Q: What does GGA-PBEsol give for GeSi3 [C2/m] (remark: without LO-TO splitting)?
A: The top optical phonon is 499 cm⁻¹.
In experiments on Si0.75Ge0.25 (diamond-type random alloy, Fd-3m), the highest zone-centre phonon is 502 cm⁻¹ (film, 300 K, Raman scattering).

Q: What does AM05 give for Sc2MgC2 [P-6m2] (+0.5% biaxial strain in the (0001) plane) (remark: without LO-TO splitting)?
A: The top optical phonon is 584 cm⁻¹.

Task: estimate the PBE+D3(BJ) result for GaInSSe [P-6m2] (-3% uniaxial strain along [1-100]) (remark: without LO-TO splitting).
Answer: top optical phonon 325 cm⁻¹

Q: What does GGA-PBE give for La4SbBi3 [Pm-3m] (remark: without LO-TO splitting)?
A: The top optical phonon is 117 cm⁻¹.